Calculated properties

crystal; space group; system; functional; remark; computed band-gap energy [eV]; experimental value
cesium vanadium fluoride Cs2VF4; I4/mmm, #139; (001) facet, 7.3 Å thick; HSE06 hybrid DFT; not the ground state; 1.7; -
Sr2CuO2ClBr; I4mm, #107; -; r2SCAN meta-GGA; -; 0.0; -
Ca-Pd-Cu compound Ca3PdCu; P2_1/m, #11; -; GAM; -; 0.0; -
Al2B2P3As; P3m1, #156; (11-20) facet, 3.5 Å thick; r2SCAN meta-GGA; -; 1.4; -
titanium tungsten germanide Ti2WGe2; P4/mbm, #127; (100) facet, 13.2 Å thick; BEEF-vdW; -; 0.0; -
Mg-Zr-Pt compound MgZrPt2; Cmcm, #63; -; BEEF-vdW; -; 0.0; -
Mg-Ni-Cu compound Mg4NiCu; P4/mcc, #124; (101) facet, 6.0 Å thick; r2SCAN meta-GGA; -; 0.0; -
NbSn2Se5S; Cm, #8; -; HISS; -; 0.0; -
YIr4Ga6; -; (001) film, about 9 Å thick (on the ordered crystal's own axes), with Al for the outermost Ga; r2SCAN meta-GGA; -; 0.0; -
magnesium ruthenium hydride Mg2RuH6; Fm-3m, #225; (111) facet, 7.6 Å thick; HSE06 hybrid DFT; -; 4.4; -
yttrium scandium indium nitride Y3Sc2InN6; C2/m, #12; (100) facet, 10.0 Å thick; HSE12; -; 2.0; -
Ca2B2SiO7; P-42_1m, #113; (100) facet, 7.1 Å thick; DFT (PBEsol); -; 4.6; -
Tl2MnCl2Br4; I4/mmm, #139; (101) facet, 5.7 Å thick; HSE06 hybrid DFT; -; 1.4; -
Ag4In; R-3m; (10-11) surface, 10.3 Å film; HSE06 hybrid DFT; -; 0.0; -
Ga3N2P; P3m1, #156; (11-20) facet, 5.1 Å thick; DFT-LDA; -; 0.7; -
palladium tungsten phosphide PdWP2; P6_3/mmc, #194; (11-20) facet, 8.5 Å thick; HSE06 hybrid DFT; -; 0.0; -
WMoRu6; P-3m1; -; HSEsol; -; 0.0; -
lithium lutetium telluride LiLuTe2; P-3m1, #164; (11-20) facet, 4.2 Å thick; HSE06 hybrid DFT; -; 2.6; -
RuSeTe; P213; (001) surface, 12.3 Å film; HISS; -; 1.8; -
Ge3Si2C; P3m1, #156; (11-20) facet, 3.7 Å thick; GAM; -; 0.6; -
rhombohedral CaC6; -; -; HSE06 hybrid DFT; -; 0.0; band gap 0 eV (a metal, no gap)
elemental ruthenium (Ru); R-3m, #166; (0001) facet, 10.7 Å thick; optB86b-vdW; -; 0.0; bulk Ru (P63/mmc): band gap 0 eV (a metal, no gap)
α-gallium sesquioxide; -; (0001) facet, 6.7 Å thick; HSE06@PBE; -; 4.7; bulk Ga2O3 (α, corundum, R-3c): band gap 5.1 eV
Mg2Zn3S4Se; Imm2, #44; -; HISS; -; 3.8; -